{"compound": "orthorhombic InGaSeTe", "space_group": "Ima2", "method": "PBE", "cell parameter a [Å]": 6.591, "cell length b [Å]": 8.442, "c lattice constant [Å]": 8.399, "crystal density [g/cc]": 5.559, "nearest-neighbor distance averaged over all atoms [Å]": 2.727, "smallest first-neighbour distance of tellurium [Å]": 2.680}
{"compound": "hexagonal MoN", "space_group": "P6_3/mmc", "system": "+2% isotropic strain within the (0001) plane", "method": "PBE", "cell parameter a [Å]": 2.912, "c lattice constant [Å]": 11.28, "crystal density [g/cc]": 8.819, "nearest-neighbor distance averaged over all atoms [Å]": 2.180, "smallest first-neighbour distance of molybdenum [Å]": 2.165, "longest Mo bond length in the first coordination shell [Å]": 2.223, "experiment": "unstrained MoN (hexagonal): density = 9.18 g/cm³ (theoretical density)"}
{"compound": "cubic MoSi2", "space_group": "Fm-3m", "method": "PBE+D2", "volume [Å^3/atom]": 16.1, "experiment": "MoSi2 (I4/mmm): volume = 13.42 Å³/atom (diffraction)"}
{"compound": "cubic ordered PtIn1.25Ga0.75", "space_group": "P-43m", "method": "MACE-MPA-0 (machine-learned potential)", "Voigt–Reuss–Hill shear modulus [GPa]": 18.26, "Young's modulus E in the Hill approximation [GPa]": 51.08, "elastic stiffness c11 [GPa]": 106.4, "elastic stiffness c12 [GPa]": 73.07, "elastic stiffness c44 [GPa]": 19.41, "ν (Hill average)": 0.399}
{"compound": "tetragonal TaSbO5", "space_group": "I4mm", "system": "under an applied pressure of 4.5 GPa", "method": "PBE", "volume [Å^3/atom]": 18.1}
{"compound": "hexagonal HfB2", "method": "PW91", "calculated band-gap energy [eV]": 0.00, "experiment": "band gap = 0 eV (a metal, no gap)"}
{"compound": "rhombohedral CdZnSSe", "space_group": "R3m", "method": "MACE-MPA-0+D3(BJ) (machine-learned potential)", "remark": "without LO-TO splitting", "ω_max(Γ) [cm^-1]": 293}
{"compound": "tetragonal CoCu2Sn", "space_group": "P4mm", "method": "PBE", "volume [Å^3/atom]": 14.6}